First-principles data

CoZrP (F-43m); PBEsol; static dielectric constant: 26
VNa3O4 (I-42m), +2.4% biaxial strain parallel to (001), zero out-of-plane strain; PBEsol; static dielectric constant: 6
tetragonal GeO2, -3% biaxial strain parallel to (001), zero out-of-plane strain; PBE; static dielectric constant: 13; vs experiment: unstrained GeO2 (P42/mnm): static permittivity = 14.5 (single crystal, in the basal plane, infrared reflectance)
spinel CdY2S4, pressure: 0.5 GPa; PBEsol (remark: doubtful); static dielectric constant: 14